Calculated properties

Calculations on a (11-20)-oriented BiLuO3 surface (space group R3c) (8.8 Å slab) with BEEF-vdW yield an electron affinity of 3.6 eV.
Calculations on a (11-20)-oriented CrMgRbF6 surface (space group P312) (10.5 Å slab) with HSE06 yield an electron affinity of 3.6 eV.
Calculations on a (010)-oriented ordered Mg0.2Zn0.8O surface (space group Immm) (8.5 Å slab) with PBEsol yield an electron affinity of 3.9 eV. In experiments on Mg0.2Zn0.8O (P63mc), the electron affinity is 3.7 eV (film, UPS and UV-vis Tauc gap).
Calculations on the (110) surface of beta-cristobalite-type GeO2 (space group I-42d) (5.4 Å film) with LDA yield an electron affinity of 5.8 eV.
Calculations on the (11-20) surface of In3Ga2P4Sb (space group R3m) (8.2 Å film) with PBEsol+D3 yield an electron affinity of 3.9 eV.
With HSEsol, we obtain for a (11-20)-oriented CoAuS2 surface (space group P6_3/mmc) (5.0 Å slab) an electron affinity of 5.5 eV.
Calculations on a sheet of AgCoCl3 with vdW-DF2 yield an electron affinity of 6.1 eV.
With PBEsol, we obtain for a (101)-oriented AlCsTe2 surface (space group I4/mcm) (13.9 Å slab) an electron affinity of 2.5 eV.
Calculations on a free-standing 2D crystal of tungsten dioxydifluoride (WO2F2) (space group Cc) (2-layer) with r2SCAN+rVV10 yield an electron affinity of 6.6 eV.
With r2SCAN, we obtain for the (001) facet of copper(II) hexafluorozirconate (CuZrF6) (space group C2/m) (4.1 Å slab) an electron affinity of 7.4 eV.
With TASK, we obtain for a (010)-oriented ordered Sn0.25Si0.25Ge0.5 surface (space group Imm2) (d_slab = 13.6 Å, hydrogen termination) an electron affinity of 3.7 eV.
Calculations on a (100)-oriented ordered Mg0.5Zn0.5O surface (space group Pna2_1) (14.1 Å slab) with r2SCAN yield an electron affinity of 3.3 eV.
With r2SCAN, we obtain for the (001) surface of RbAuBr4 (space group P21/c) (4.4 Å film) an electron affinity of 5.1 eV.
Calculations on a free-standing 2D crystal of PtHf2S3Se3 (space group Cm) (1L) with rVV10 yield an electron affinity of 4.9 eV.
Calculations on a (11-20)-oriented ordered In0.25Al0.75P0.5Sb0.5 surface (space group R3m) (8.4 Å slab) with vdW-DF2 yield an electron affinity of 4.2 eV.
With rev-vdW-DF2, we obtain for a sheet of rhombohedral Bi2Te3 (space group R-3m) (3 layers) an electron affinity of 4.7 eV. Experimentally, Bi2Te3 (R-3m) has an electron affinity of 5.2 eV.
With HSE06, we obtain for a free-standing 2D crystal of PtTeCl2 (space group P-1) (2-layer) an electron affinity of 5.4 eV.
With PBEsol, we obtain for a (100)-oriented Bi2CdBa2 surface (space group Cmc2_1) (10.0 Å slab) an electron affinity of 3.2 eV.
Calculations on neutral Te on the Se site (next to 3 Mo) in a sheet of Mo2WSe3Te3 (27-atom supercell) with sX-LDA (remark: doubtful) yield an electron affinity of 3.6 eV.
Calculations on a (100)-oriented Ba4SbI5 surface (space group C2/m) (10.1 Å slab) with LDA yield an electron affinity of 2.9 eV.
With rVV10, we obtain for the (11-20) surface of YGaN2 (space group P3m1) (7.0 Å film) an electron affinity of 2.6 eV.
Calculations on a free-standing 2D crystal of ZrIn2Se3 (space group P2_1/m) (2-layer) with HSE06 yield an electron affinity of 3.8 eV.
With r2SCAN+D4, we obtain for a (100)-oriented Sr2BaO3 surface (space group Immm) (9.2 Å slab) an electron affinity of 1.0 eV.
With LDA, we obtain for a (010)-oriented ZnHgCdSe3 surface (space group Cm) (8.4 Å slab) an electron affinity of 4.4 eV.